Crystal & Symmetry & Case & Theory & Remark & Result & experiment \\
\hline
HfSSe & P2/m, monoclinic & - & PET-OMat-S+D3(BJ) (machine-learned potential) & - & atomic volume 23.0 Å^3/atom & - \\
ordered Sn$_{0.1}$Si$_{0.4}$Ge$_{0.5}$ & Cm, monoclinic & +0.8% strain applied along the [001] axis & HSE06 hybrid DFT & - & calculated direct gap E$_g$,dir 1.202 eV & - \\
MoP & P$\bar{6}$m2, hexagonal & (0001)-plane biaxial strain: +2%, cell clamped out of plane & GGA-PBEsol & - & calculated energy band gap 0.00 eV & unstrained MoP (P-6m2): band gap 0 eV (a metal, no gap) \\
ordered Mg$_{0.5}$Zn$_{0.5}$Te$_{0.25}$Se$_{0.75}$ & Fmm2, orthorhombic & (001) in-plane biaxial strain of +0.75% & HSE06@PBE & - & calculated direct gap E$_g$,dir 2.365 eV & - \\
cubic K$_3$Sb & - & - & PET-OMAD-S (machine-learned potential) & without LO-TO splitting & maximum zone-center phonon frequency (no LO-TO splitting) 114 1/cm & - \\
ordered In$_{0.5}$AlGa$_{0.5}$O$_3$ & R3, rhombohedral & (0001) in-plane biaxial strain of +3% & PBE+D3 & - & E$_{strain}$ 24.30 meV/atom; mean biaxial stress (tension positive) 12.48 GPa & - \\
IrRu & P4/mmm & - & GGA-PBE & - & N(E) within ~0.4 eV of E$_F$ 0.949 states/eV per atom & - \\
SnS & - & 2D sheet & GGA-PBE & - & direction-averaged hole mass m$_h$ (harmonic mean) 0.163 m₀ & - \\
ordered Cd$_{0.25}$Hg$_{0.25}$Zn$_{0.5}$S & P3m1, trigonal & fixed MgHgZn$_2$S$_4$ cell & GGA-PBE & doubtful & average high-frequency dielectric constant 7.111; static refractive index n(0) averaged over directions 2.667 & - \\
Au$_3$TaS$_2$Te$_2$ & Cmm2, orthorhombic & - & HSE06@PBE & - & calculated direct gap E$_g$,dir 1.980 eV & - \\
ordered Sn$_{0.25}$Ge$_{0.75}$ & P$\bar{3}$m1, trigonal & (0001) in-plane biaxial strain of +4.5% & HSE06 hybrid DFT & - & calculated energy band gap 0.00 eV & - \\
Cs$_2$ScTlCl$_6$ & Fm$\bar{3}$m, cubic & (001) in-plane biaxial strain of -0.8% & GGA-PBEsol & - & atomic volume 32.2 Å^3/atom & - \\